DFT results

With MACE-MPA-0 (machine-learned potential), we obtain for MnRhNi6 [Fmmm] a V/N of 11.7 A^3/atom.
Calculations on Pb3MgHg2Te6 [Cmmm] with MACE-MPA-0 (machine-learned potential) yield a V/N of 32.3 A^3/atom.
With PET-MAD-S 1.6+D3(BJ) (machine-learned potential), we obtain for KNaBeGeBr6 [R3] a V/N of 32.1 A^3/atom.
Calculations on In6AlSb7 [R3m] (uniaxial strain ∥ [0001]: -1%) with PET-OMAD-S (machine-learned potential) yield a V/N of 33.6 A^3/atom.
With GGA-PBEsol, we obtain for MgZn7O8 [P3m1] a V/N of 11.9 A^3/atom.
With rVV10, we obtain for SnSHCl [R3m] a V/N of 18.2 A^3/atom.
Calculations on Na2AgAuTe2 [Ama2] with PET-OMat-S (machine-learned potential) yield a V/N of 27.6 A^3/atom.
Calculations on Pb4BiSbBr2 [P2/m] with vdW-DF2 yield a V/N of 38.4 A^3/atom.
With r²SCAN, we obtain for Cd2SnGeP3As [Pc] a V/N of 24.9 A^3/atom.
Calculations on Ca3In2O6 [I4/mmm] with MACE-MPA-0 (machine-learned potential) yield a V/N of 15.2 A^3/atom.
Calculations on CsRb3Pb2Sn2 [Pm] with GGA-PBEsol yield a V/N of 42.5 A^3/atom.
Calculations on RbKO6 [C2/m] with r²SCAN yield a V/N of 16.9 A^3/atom.
With GGA-PBEsol, we obtain for Lu3ScSb4 [Pm-3m] a V/N of 26.4 A^3/atom.
With r²SCAN, we obtain for Sr2Ni3O8 [C2/m] a V/N of 12.1 A^3/atom.
Calculations on Ce2Ru2Al2C [C2/m] (uniaxial strain ∥ [100]: -1%) with SevenNet-0 (machine-learned potential) yield a V/N of 18.8 A^3/atom.
With GGA-PBEsol, we obtain for lanthana [Pnma] ((100) biaxial strain, ε = -1%) a V/N of 15.2 A^3/atom. As measured, unstrained La2O3 (Ia-3) has a volume of 18.62 Å³/atom (diffraction).